compound, space group, case, measured, method, remark, result
cubic GaIrTiBe, F4̄3m, -, -, SCAN, -, average electron effective mass 3.25 m_0
cubic TaBaO₃, Pm3̄m, -, -, r²SCAN, -, lattice parameter a 4.096 angstrom; volumetric mass density 8.851 g/cm3; ⟨dNN⟩ 2.218 angstrom
monoclinic C (carbon), C2/m, -, C (Fd-3m): volume 5.67 Å³/atom (diffraction), GGA-PBEsol, -, atomic volume 6 Å³/atom
hcp cadmium, -, 3 GPa, -, rSCAN, doubtful, ⟨vF⟩ 12.68 10⁵ m/s
monoclinic Mg₂Si₂SbPAs₂, C2, -, -, r²SCAN, -, volumetric mass density 3.493 g/cm3; ⟨dNN⟩ 2.394 angstrom; lattice parameter a 12.19 angstrom; cell length b 5.972 angstrom; unit-cell edge length c 6.008 angstrom; β (conventional cell) 117.7 deg
rhombohedral Ni₃Pt₂Fe₃, R3m, -, -, GGA-PBEsol, -, lattice parameter a 2.611 angstrom; unit-cell edge length c 49.68 angstrom; volumetric mass density 12.46 g/cm3; ⟨dNN⟩ 2.494 angstrom
tetragonal BaCuO₂ (barium cuprate), P4/nmm, -, -, BEEF-vdW, -, DOS near EF (about ±0.2 eV) 0.600 states/eV per atom; spin polarisation near the Fermi level -23.18 %; largest local spin magnetic moment μ_spin 0.212 μ_B
tetragonal CoRhMo₂, P4/mmm, -, -, BLYP, -, DOS near EF (about ±0.2 eV) 0.586 states/eV per atom; ⟨vF⟩ 5.833 10⁵ m/s